With GGA-PBE, we obtain for BaFe2O4 in C2, monoclinic a formation energy per atom of -1.85 eV atom⁻¹.

Calculations on Cs2RbPbF6 in Fm-3m, cubic with r²SCAN yield a site magnetic moment (max.) of 0.17 μB, a spontaneous magnetization of 0.00 T and a FM stabilisation energy against the most favourable competing order of -1 meV per magnetic atom.

Calculations on Ti3Co3BP2 in P-62m, hexagonal with r²SCAN yield a V/N of 11.6 Å³ per atom.

In experiments on Cs2AgF4 (Cmce), the saturation moment per atom is 0.1286 μB (saturation magnetization). With r2SCAN+rVV10, we obtain for Cs2AgF4 in Cmce, orthorhombic (remark: the magnetic order is undecided) a net magnetic moment μ of 0.14 μB/atom.